## BaPbO3 in Imma
SevenNet-0 (machine-learned potential) results
bulk modulus B_0: 93 GPa

## hexagonal CoCu in P-6m2, (11-20) slab, 4.9 Å slab
PBE results
net spin moment: 0.9 μB/atom

## rhombohedral CdCl2 in R-3m, two-dimensional (2D) nanosheet, 1 monolayer
rev-vdW-DF2 results
theoretical E_gap: 3.8 eV
observed: bulk CdCl2 (R-3m): band gap = 6.4 eV (single crystal, near-normal-incidence reflectance)

## rhombohedral FeNiAs4 in R-3m
PET-OMat-S (machine-learned potential) results
V/N: 16 Å³ per atom

## monoclinic InGaPAs in Cm
PBE results
remark: doubtful: it includes the strain energy of another functional's geometry
ΔE_f: -0.3 eV atom⁻¹

## monoclinic Cd3ZnSeSTe2 in Cm
PBEsol results
bulk modulus B_0: 50 GPa

## trigonal HgZnSeTe in P3m1, (11-20) slab, 6.4 Å slab
r2SCAN results
average distance from each atom to its closest neighbor: 2.537 Å
vertical distance between the film's topmost and bottommost nuclei: 5.038 Å
shortest nearest-neighbor distance: 2.403 Å

## rhombohedral NaSbSSe in R3m, (11-20) slab, 10.2 Å slab
r2SCAN results
EA: 3.6 eV